Computed values

BaSrO2 (space group R-3m) / r²SCAN / average volume per atom 19.1 Å^3/atom
zinc gallate (space group #227), temperature: 300 / Boltzmann equation in PET-OMat, on a structure that the potential relaxed and DFT didn't / MLIP-BTE ⟨κ$_{lat}$⟩ at room temperature 18.53 W/mK / lattice thermal conductivity along the most conductive direction at room temperature from the Boltzmann transport equation with a machine-learned potential 18.53 W/mK / lattice thermal conductivity along the least conductive direction at room temperature (BTE, machine-learned potential) 18.53 W/mK / ratio of κ$_{L}$ along the most conductive direction to that along the least conductive at room temperature (Boltzmann transport, ML interatomic potential) 1.00 / directionally averaged lattice thermal conductivity κ$_{L}$ of the isotopically pure crystal at room temperature from the phonon BTE with an ML potential 18.78 W/mK / average phonon linewidth as a percentage of frequency at room temperature from a BTE calculation with a machine learning potential (MLP) 1.70 % [observed: thermal conductivity = 22.1 W/(m K) (single crystal, 295 K, laser flash diffusivity)]
HfTaC$_{2}$ (space group #166) / r²SCAN / G-modulus 223 GPa / elastic modulus (E) 532 GPa [observed: HfTaC2 (alloy, Fm-3m): Young's modulus = 559.3 GPa]
AgCdAlTe3 (space group Cc), (13-3) surface / r²SCAN / γ$_{surf}$ 0.30 J/m²
MgGeAs2 (space group I-42d), (110) surface / r2SCAN+rVV10 / γ$_{surf}$ 0.79 J/m²
Na$_{3}$HgF$_{7}$ (space group #1) / r2SCAN, harmonic / min ω$_{opt}$(Γ) (r2SCAN, < 0 if imaginary) 69 cm-1 / r2SCAN frequency of the highest-lying Γ phonon before the LO-TO correction 464 cm-1 / DFT (r2SCAN) frequency of the lowest-lying period-doubling lattice mode (imaginary taken as negative) 10 cm-1 / frequency of the leading phonon instability in r²SCAN (negative, 0 if no mode is unstable) 0 cm-1 / highest phonon frequency calculated with r2SCAN 487 cm-1 / phonon DOS centroid (r2SCAN) 212 cm-1
α-sodium ferrite / HSE06, on the structure from r2SCAN+U, of the electrons alone, at long wavelengths / HSE06 refractive index 2.023 / birefringence Δn calculated with HSE06 0.392
Hf5B6 (space group Cmmm) / Eliashberg theory (on r2SCAN's linear response, with PBEsol's spin-orbit correction) / Sommerfeld coefficient γ (r2SCAN, SOC-corrected where applicable) 9.47 mJ/(mol K²) / anisotropic Migdal–Eliashberg critical temperature T$_{c}$ (r²SCAN, SOC-corrected where applicable) 0.0 K / electron-phonon coupling constant 0.29 / superconducting critical temperature T$_{c}$ (isotropic Migdal–Eliashberg, r2SCAN, with any spin–orbit coupling correction) 0.0 K / λ$_{ep}$⟨(ħω)²⟩ in r²SCAN, including any correction for spin–orbit coupling 480 meV² / ω$_{log}$ 27.4 meV
zinc manganite(001) slab (space group #141) / r²SCAN / γ$_{surf}$ 0.85 J/m²
HfZn$_{2}$Ga (space group #123) / r²SCAN / density ρ 9.84 g cm⁻³ / decomposition energy (negative if stable) -25 meV atom⁻¹ / cohesive energy (E$_{coh}$) 3.42 eV atom⁻¹ / total density of states (TDOS) at E$_{F}$ 0.26 per eV per atom
CaSc$_{2}$S$_{4}$ (space group #62) / r2SCAN+rVV10 / lattice thermal conductivity along the a axis at room temperature from the Boltzmann transport equation with r2SCAN 2.25 W/mK / b-axis lattice thermal conductivity at room temperature from the Boltzmann transport equation with r2SCAN 6.16 W/mK / lattice thermal conductivity along the c axis at room temperature (BTE, r2SCAN) 3.12 W/mK / mean free path above which phonons carry half of the heat at room temperature (Boltzmann transport, r²SCAN) 16.7 nm / direction-averaged phonon thermal conductivity of the isotopically pure crystal at room temperature from the Boltzmann transport equation with r2SCAN 3.89 W/mK / r2SCAN BTE 4ph share of heat-carrying phonon scattering at room temperature 13.2 %
Bi$_{3}$InSe$_{6}$ (space group #160) / HSE / computed min. direct gap 0.82 eV
GeSb4Se4 (space group P-3m1) / r2SCANh / formation energy -0.16 eV atom⁻¹
beta′-molybdenum(VI) oxide / r2SCAN+U / r2SCAN+U BTE 4ph share of heat-carrying phonon scattering at room temperature 9.8 % / gain in phonon thermal conductivity at room temperature with a single isotope per element (r2SCAN with a Hubbard U) 0.6 %
Nb4W5 (space group I4/mmm) / r2SCAN, for the best-conducting or the mean polarisation (remark: above a zero of ε1 at 2.40 eV that is too damped to count) / energy of the first plasmon for the polarisation of highest conductivity or averaged over polarisations 14.66 eV
Ga$_{3}$O$_{3}$N(11$\bar{2}$0) slab (space group #166) / r2SCAN+rVV10 / γ$_{surf}$ 2.04 J/m²
Ti$_{8}$C$_{3}$N$_{4}$ (space group #166), spin-orbit: if heavy / isotropic Eliashberg theory in r2SCAN / superconducting transition temperature from isotropic Eliashberg theory 0.0 K
Ag2CdSnSe2S2 (space group C2) / BSE on r2SCAN / S K-edge linear dichroism 0.23 Mb / energy of the first S K-edge peak below the conduction band minimum (BSE) -0.4 eV
NiCu2Zn (space group P4/mmm) / r²SCAN / formation energy -0.12 eV atom⁻¹
Y$_{2}$MgAg$_{3}$ (space group #164) / r²SCAN / density ρ 6.59 g cm⁻³ / decomposition energy (negative if stable) 14 meV atom⁻¹ / cohesive energy (E$_{coh}$) 3.39 eV atom⁻¹ / total density of states (TDOS) at E$_{F}$ 0.62 per eV per atom
Ti$_{2}$GaSi$_{3}$(110) slab (space group #5) / r²SCAN / γ$_{surf}$ 1.47 J/m²
BaCaSn (space group Pnma) / r²SCAN / average volume per atom 38.1 Å^3/atom
Sr$_{3}$Ge$_{2}$O$_{7}$ (space group #139) / the Bethe-Salpeter equation (on r2SCAN's bands, from G0W0's gap) / computed energy of the lowest optically active exciton (with E$_{g}$ from G0W0) 4.34 eV
iron indium sulfide (space group #164) / r2SCAN+rVV10 / formation energy -0.64 eV atom⁻¹